BiFeSiO5 (Cc) by r²SCANh -> calculated minimum direct energy gap 2.97 eV, calculated density 6.53 g cm⁻³, decomposition energy (negative if stable) 57 meV per atom
SnGe2Sb (I41/a) by r²SCAN+rVV10 -> E_form 0.06 eV per atom
intermetallic Fe4Rh3Pd (P4/mmm) by r²SCAN+DMFT at 600 K with a fixed double counting -> DMFT average long-lived local moment per Fe atom 2.80 μ_B
RuOs2O6 (ruthenium osmium oxide) (Pbcn) by r²SCAN -> E_form -1.06 eV per atom
CoMnF6 (cobalt manganese fluoride) (P-1) by r²SCAN+U -> average volume per atom 14.6 A^3/atom
Ca2FeN3 (C2/c) by r²SCAN -> calculated density 3.69 g cm⁻³, decomposition energy (negative if stable) 18 meV per atom, cohesive energy per atom 4.62 eV per atom
intermetallic Pd2Au3 (P-3m1) by r²SCAN -> average volume per atom 16.5 A^3/atom
rocksalt vanadium(IV) carbide (Fm-3m) by r²SCAN -> E_form -0.53 eV per atom [expt.: formation enthalpy -0.5229 eV/atom (NaCl type)]
HfTi8PbSi2C6 (R3m) by r²SCAN -> calculated density 6.42 g cm⁻³, decomposition energy (negative if stable) 36 meV per atom, cohesive energy per atom 6.52 eV per atom, DOS at E_F 0.33 per eV per atom
Pt3Ge5 (platinum germanide) (P21), spin-restricted by r²SCAN -> E_form -0.37 eV per atom
TiCrSi2 (P4/mmm) by r²SCAN (remark: the magnetic order is undecided) -> maximum local moment m_max 2.04 μ_B, saturation magnetization 0.46 T, modulus of the electron spin polarization P(E_F) 28 %, E(lowest non-FM order) − E(FM) 0.0 meV per magnetic atom
LiPN2 (P41212) by HSE06 -> calculated minimum direct energy gap 5.92 eV
RbLuSb2O7 (Imma) by r²SCAN -> average volume per atom 13.3 A^3/atom
LaTiVO6 (P-1) by r²SCAN -> E_form -3.26 eV per atom
Sc2ZrO5 (scandium zirconium oxide) (P-1), spin-restricted by r²SCAN -> calculated density 4.62 g cm⁻³, cohesive energy per atom 7.27 eV per atom
(103)-oriented SrTmCuFeO5 surface (P4mm) by r²SCAN+U (remark: may be polar) -> γ_surf 1.16 J/m2
Zr2Se5 (zirconium selenide) (P21/m) by r²SCAN+rVV10 -> E_form -1.38 eV per atom
NaZnBi (P4/nmm) by r²SCAN -> calculated density 6.36 g cm⁻³, decomposition energy (negative if stable) 7 meV per atom, DOS at E_F 0.12 per eV per atom
BaSm2Mn2Sb4 (barium samarium manganese antimonide) (I-42d) by a test of r²SCAN's magnetic order (no splitting calculated) -> mean AM spin splitting at the HSE06 level 0.000 eV
VSiO3 (R-3) by HSE06 -> E_form -2.67 eV per atom
NaYIrH6 (sodium yttrium iridium hydride) (F-43m) by r²SCAN -> incompressibility 66 GPa
Zn3InSi (zinc indium silicide) (I4mm) by r²SCAN -> E_form 0.12 eV per atom
InNbO3 (indium niobium oxide) (P-1) by r²SCAN -> calculated density 5.90 g cm⁻³, decomposition energy (negative if stable) 25 meV per atom, cohesive energy per atom 5.80 eV per atom, DOS at E_F 0.05 per eV per atom
intermetallic BaPt5In2 (Pnnm) by r²SCAN -> E_form -0.67 eV per atom
KTlGe2Te3 (P213) by r²SCAN+rVV10 -> E_form -0.33 eV per atom
Y2Fe2C (R-3m) by r²SCAN -> G 46 GPa, elastic modulus 118 GPa
SrTiF6 (strontium fluorotitanate) (R-3) by r²SCAN -> magnetic moment per atom 0.00 μB per atom
NiAs-type baria (P63/mmc) by HSE06 -> calculated band gap 3.80 eV [expt.: BaO (Fm-3m): band gap 3.95 eV]
Si3O4N2H2 (C2/c) by r²SCAN+rVV10 -> calculated density 2.51 g cm⁻³, decomposition energy (negative if stable) 23 meV per atom, cohesive energy per atom 5.67 eV per atom
Co2Sb2O5 (P21/c) by r²SCAN+U+rVV10 -> maximum local moment m_max 2.53 μ_B, saturation magnetization 0.00 T, E(lowest non-FM order) − E(FM) -28 meV per magnetic atom
BaMn3S4 (barium manganese sulfide) (I-42d) by r²SCAN -> E_form -1.41 eV per atom
Nb5N4 (niobium nitride) (Pmn21) by r²SCAN -> magnetic moment per atom 0.00 μB per atom